Simulation summary

| crystal | symmetry | experiment | functional | longitudinal wave velocity of the polycrystalline aggregate [km s⁻¹] | transverse elastic wave velocity in the polycrystal [km s⁻¹] | Debye temperature (elastic) [K] |
|---|---|---|---|---|---|---|
| Cr3Si-type Nb3Sb | - | Debye temperature 345 K (by calorimetry) | PET-OMAD-S (machine-learned potential) | 5.467 | 2.995 | 379.5 |
| galena (PbS) | Fm-3m, cubic | longitudinal speed of sound 3450 m/s (300 K, ultrasonic pulse-echo), transverse speed of sound 1900 m/s (300 K, ultrasonic pulse-echo), Debye temperature 228 K | PET-OMAD-S (machine-learned potential) | 3.354 | 1.808 | 203.5 |